According to r²SCAN+rVV10, C14H23NO2 [No. 2] has a volume of 8.4 Å³/atom. At the r²SCAN+U+rVV10 level, C6H10CoN2O8 [No. 15] shows a volume of 9.2 Å³/atom. Experiment gives it a volume of 9.51 Å³/atom (100 K, diffraction). At the r2SCAN level, ordered Fe3Ga0.5Al0.5 [No. 123] shows a volume of 12.1 Å³/atom. According to r2SCAN, Fe2Rh [No. 164] has a volume of 12.9 Å³/atom. At the r²SCAN+U+rVV10 level, Cs2MnI5 [No. 123] shows a volume of 45.4 Å³/atom. According to r2SCAN, Y2VPt3Si4 [No. 115] has a volume of 17.2 Å³/atom. According to r²SCAN+rVV10, Ba3As [R-3m] has a volume of 56.1 Å³/atom. At the r2SCAN level, MoCo2Ir [No. 63] shows a volume of 12.6 Å³/atom. According to r2SCAN, CoNiAs [No. 129] has a volume of 12.3 Å³/atom. According to r2SCAN, ZrPt9Sb2 [No. 123] has a volume of 16.8 Å³/atom. At the r2SCAN level, Sc3Rh2Zn [No. 123] shows a volume of 17.2 Å³/atom. According to r2SCAN, Ni4Rh2Cu3 [No. 12] has a volume of 11.7 Å³/atom. At the r2SCAN level, TmMn6Ge6 [No. 191] shows a volume of 14.4 Å³/atom. Experiment gives TmMn6Ge6 (P6/mmm) a volume of 14.72 Å³/atom (diffraction). At the r2SCAN level, Sc2NiIrIn4 [No. 38] shows a volume of 19.7 Å³/atom. At the r²SCAN+rVV10 level, C12H8Cl2CuN4 [No. 14] shows a volume of 11.4 Å³/atom. At the r2SCAN level, Tl3Sc(AsO4)2 [No. 164] shows a volume of 16.2 Å³/atom. According to r2SCAN, Ti2RhGa [Cmmm] has a volume of 15.1 Å³/atom. At the r²SCAN+rVV10 level, BaZnSb2 [No. 129] shows a volume of 29.7 Å³/atom. According to r2SCAN, La2Pt4ZnAl3 [No. 115] has a volume of 19.5 Å³/atom. At the r2SCAN level, RaBiPtO6 [No. 149] shows a volume of 17.1 Å³/atom. According to r2SCAN, NaCaBiF6 [No. 143] has a volume of 12.8 Å³/atom. According to r2SCAN, NaCaHoH6 [No. 174] has a volume of 11.2 Å³/atom. At the r2SCAN level, La4Pt2Bi [No. 63] shows a volume of 32.2 Å³/atom. At the r2SCAN level, Tl2Gd3Cu5S8 [No. 8] shows a volume of 20.8 Å³/atom.